First-principles data

DFT (PBEsol) run on Sr2ScRuO6 (#225), fixed Ba2ScRuO6 cell finished: lowest optical-branch frequency at the BZ center (negative for an imaginary mode) = -111.7 cm^-1
DD-r2SCANH run on InGaAlP3 (#44) finished: computed lowest direct bandgap = 2.464 eV
DFT (PBEsol) run on AuBO2 (#9) (remark: without LO-TO splitting) finished: maximum zone-center phonon frequency (no LO-TO splitting) = 1328 cm^-1
r2SCAN meta-GGA run on ordered Si0.5Ge0.5O2 (#15) finished: static k value = 6.3
TM run on ordered Mg0.5Zn0.5Ag (#123) finished: average volume per atom = 16.2 Å^3/atom [experiment: Mg0.5Zn0.5Ag (Fm-3m): volume = 16.78 Å³/atom (diffraction)]
PET-OMAD-S (machine-learned potential) run on NiPd3Si8 (#221) finished: polycrystalline shear wave velocity = 1.675 km s⁻¹, Debye temperature from elastic wave velocities = 229.3 K
r2SCAN meta-GGA run on TaGaP (#129) finished: average volume per atom = 15.8 Å^3/atom
r2SCAN meta-GGA run on K2CaCl4 (#12) (remark: without LO-TO splitting) finished: maximum zone-center phonon frequency (no LO-TO splitting) = 252 cm^-1
r2SCAN meta-GGA run on Ba2CuO3 (#71), uniaxial strain ε = -0.5% along [001] finished: longest Cu–neighbour distance in the first coordination sphere = 2.061 Å, mean ε_trans = 0.147 %
DFT (PBEsol) run on TlGa4AlSb6 (P3m1) finished: average volume per atom = 29.9 Å^3/atom
r2SCAN meta-GGA run on Sc3HfN4 (#65) finished: ΔE_f = -2.20 eV atom⁻¹
HSE06+BSE run on spinel CdGa2O4 (Fd-3m) finished: n at 589 nm including e–h interaction = 2.076